Computed values

GaCoRuTa in F-43m, #216, +1% biaxial strain in the (111) plane by LDA → volume 13 Å3/atom
Cd3Hg2S3Se2 in R3m, #160 by PET-OMat-S (machine-learned potential) → volume 28 Å3/atom
GaIn3Pt4Ba2 in P-4m2, #115 by TM → volume 23 Å3/atom
Sr2MgPb3 in Cm by HSE06 → volume 33 Å3/atom
LiZn2ScO4 in Aem2 by HSE06 → volume 12 Å3/atom
Ga2Al2In2Te5Se in Cm, #8 by rev-vdW-DF2 → volume 32 Å3/atom
C28H26Ge2 in P-1 by r2SCAN+D3(BJ) → volume 10 Å3/atom
CdCrO6I in P312, #149 by PBEsol → volume 12 Å3/atom
W in Im-3m, -1.5% uniaxial strain along [110] by TM → volume 16 Å3/atom; vs measured: unstrained W (Im-3m): volume = 15.85 Å³/atom (diffraction)
Zn2B2SiO7 in P-421m, #113 by PBEsol → volume 9 Å3/atom
ZnSe (zinc selenide) in P63mc, #186 by MACE-MPA-0 (machine-learned potential) → volume 24 Å3/atom; vs measured: ZnSe (F-43m): volume = 22.55 Å³/atom (diffraction)
ZnSbP in P3m1 by HSE12 → volume 20 Å3/atom